tetragonal Ca4In2N (I4_1/amd, #141) | DFT (r2SCAN) | calculated band gap: 0.0 eV
fcc Au (111) surface, sites: 1 | RPA, on RPBE's structures | adsorption energy of Cl in the RPA: -0.21 eV
Fe11Os5 (P4/mmm) | DFT (r2SCAN) | shear modulus: 119 GPa | Young's modulus: 305 GPa
MnSn7O16 (R-3) | r2SCANh | density: 7.44 g/cm³ | energy above competing phases: 133 meV/atom
TaMoB (Cmcm), (111) surface | DFT (r2SCAN) | work function: 4.6 eV
Mg4HfTi5O16 (Cm), (10-1) surface | DFT (r2SCAN) | surface energy: 1.2 J/m²
TaNb4C4 (I4/m), (310) surface | DFT (r2SCAN) | work function: 3.7 eV
hexagonal As2CaPt2Zr (P6_3/mmc, #194) | DFT (r2SCAN) | formation energy: -1.1 eV per atom
monoclinic Ba2Pd9Sb3 (C2/c, #15), aluminum at an interstitial site | DFT (r2SCAN) (remark: with the framework broken) | binding energy of one added Al atom: 0.56 eV
AgCuGa2Al8S16 (I-4m2) | hybrid DFT (HSE06) | formation energy: -1.0 eV per atom
orthorhombic CoFeMn2P2 (011) surface (Pmc2_1, #26) | DFT (r2SCAN) | surface energy: 1.6 J/m²
cubic SbTi (100) surface (Fm-3m, #225) | DFT (r2SCAN) (remark: on (100), next to Ti) | barrier to splitting gaseous H2 in r2SCAN: 0.72 eV | barrier to splitting adsorbed H2 in r2SCAN: 0.98 eV | transition-state energy for splitting H2 in r2SCAN: 0.72 eV | energy of H2's fragments side by side in r2SCAN: 0.56 eV
SrLaCl5 (C2/c) | DD-r2SCANH with spin-orbit coupling | calculated band gap: 7.0 eV
orthorhombic Se3TeZn4 (Pmm2, #25) | r2SCAN+rVV10 | density: 5.47 g/cm³ | energy above competing phases: 15 meV/atom | cohesive energy: 2.91 eV/atom
tetragonal PdSe (P4_2/m, #84) | r2SCANh | volume: 20 Å³ per atom; vs measured: PdSe (P42/mbc): volume 19.50 Å³/atom (153 K, diffraction)
tetragonal Cu2Ge2Th (116) surface (I4/mmm, #139) | DFT-PBEsol | surface energy: 1.3 J/m²